Computed values

[PET-OMAD-S (machine-learned potential)] LiMg2Pt intermetallic (space group #225), +1% (001) biaxial strain: mean atomic volume = 16.2 Å³ per atom
[DFT (PBEsol)] LiCaZn2 (space group F-43m): mean atomic volume = 18.3 Å³ per atom
[optB88-vdW] ordered W0.5Mo0.5SeTe (space group #156): mean atomic volume = 24.0 Å³ per atom
[DFT (r2SCAN)] tungsten molybdenum silicide (WMo2Si6) (space group #21), +1% (010) biaxial strain: mean atomic volume = 13.5 Å³ per atom
[PBE+D3(BJ)] β-NaS (space group P63/mmc), +3% biaxial strain in the (0001) plane: mean atomic volume = 22.0 Å³ per atom [experiment: unstrained NaS (R-3m): volume 26.23 Å³/atom (diffraction)]
[PBE+U] Gd2Co3Ga9 intermetallic (space group #63): mean atomic volume = 16.1 Å³ per atom
[DFT-LDA] zinc-blende Si0.5Ge0.5, under an applied pressure of 3 GPa: mean atomic volume = 20.1 Å³ per atom
[DFT (PBE)] ordered AgTa0.5Nb0.5O3 (space group #123): mean atomic volume = 12.7 Å³ per atom
[DFT (PBE)] NiFe intermetallic (space group #129), initial space group Cmme: mean atomic volume = 11.3 Å³ per atom [experiment: NiFe (P4/mmm): volume 11.49 Å³/atom (diffraction)]
[LAK] Mo2As2O (space group #166), -1.5% strain applied along the [0001] axis: mean atomic volume = 20.5 Å³ per atom
[PET-OMat-S (machine-learned potential)] costibite CoSbS, -3% (100) biaxial strain: mean atomic volume = 16.6 Å³ per atom [experiment: unstrained CoSbS (Pmn21): volume 17.15 Å³/atom (diffraction)]
[PET-OMat-S (machine-learned potential)] Mg5STe4 (space group R3m): mean atomic volume = 32.1 Å³ per atom
[PBE+D3(BJ)] HfWS2Se2 (space group #156): mean atomic volume = 20.5 Å³ per atom
[GFN1-xTB (tight binding)] indium gallium nitride (InGa5N6) (space group #8): mean atomic volume = 13.6 Å³ per atom
[PET-OMat-S (machine-learned potential)] ZnSiO3 (space group #72), +1.2% strain applied along the [001] axis: mean atomic volume = 14.4 Å³ per atom [experiment: unstrained ZnSiO3 (C2/c): volume 11.05 Å³/atom (diffraction)]
[DFT-LDA] ZrTiN2 (space group R-3m): mean atomic volume = 10.3 Å³ per atom
[DFT (PBEsol)] yttrium vanadium oxide (YVO3) (space group #221): mean atomic volume = 10.7 Å³ per atom [experiment: YVO3 (Pnma): volume 11.14 Å³/atom (diffraction)]
[DFT (PBEsol)] IrCoSi2 (space group P21), +2% uniaxial strain along [100]: mean atomic volume = 12.1 Å³ per atom
[PET-OMAD-S (machine-learned potential)] ordered Cd0.2Zn0.8S (space group #160), +2.4% (0001) biaxial strain: mean atomic volume = 20.9 Å³ per atom
[DFT (PBE)] magnesium chloride (MgCl2) (space group #136): mean atomic volume = 23.2 Å³ per atom [experiment: MgCl2 (P-3m1): volume 22.68 Å³/atom (diffraction)]
[DFT (PBE)] orthorhombic MnP (space group #62), -1.5% strain applied along the [010] axis: mean atomic volume = 11.8 Å³ per atom [experiment: unstrained MnP (Pnma): volume 12.34 Å³/atom (diffraction)]
[TPSS] TiIrCoNi (space group Pmmm): mean atomic volume = 12.5 Å³ per atom
[MACE-MPA-0 (machine-learned potential)] niobium molybdenum nitride (Nb7MoN8) (space group #25), +2.4% (010) biaxial strain: mean atomic volume = 11.2 Å³ per atom
[DFT (r2SCAN)] LuNi2Si2 (space group I4/mmm), -3% biaxial strain in the (001) plane: mean atomic volume = 13.8 Å³ per atom
[PET-OMat-S (machine-learned potential)] LaYCo6Sn4 (space group P6/mmm): mean atomic volume = 17.9 Å³ per atom
[GFN1-xTB (tight binding)] Mo4S4Se3Te (space group P3m1), +1.5% biaxial strain in the (0001) plane (remark: doubtful: it relaxed to a cell whose proportions differ from the given one's by over 8%): mean atomic volume = 19.4 Å³ per atom
[DFT-LDA] MnTe (space group P63/mmc), at 2 GPa: mean atomic volume = 20.7 Å³ per atom [experiment: MnTe (P63/mmc) at ambient pressure: volume 24.89 Å³/atom (diffraction)]
[PET-MAD-S 1.6 (machine-learned potential)] Ti2PtPdSi4 (space group Pm), -2% uniaxial strain along [010]: mean atomic volume = 14.9 Å³ per atom
[rev-vdW-DF2] ordered WSe0.5Te1.5 (space group #156): mean atomic volume = 24.3 Å³ per atom
[PBEsol+D3(BJ)] Li2CO3 (space group #15) (remark: doubtful: it relaxed to a cell whose proportions differ from the given one's by over 8%): mean atomic volume = 8.3 Å³ per atom [experiment: volume 9.74 Å³/atom (diffraction)]
[SevenNet-l3i5 (machine-learned potential)] ordered Hf0.5Zr0.5O2 (space group #4): mean atomic volume = 12.0 Å³ per atom
[SevenNet-l3i5 (machine-learned potential)] tetragonal La4Ni3O10: mean atomic volume = 12.4 Å³ per atom [experiment: La4Ni3O10 (Cmce): volume 12.16 Å³/atom (diffraction)]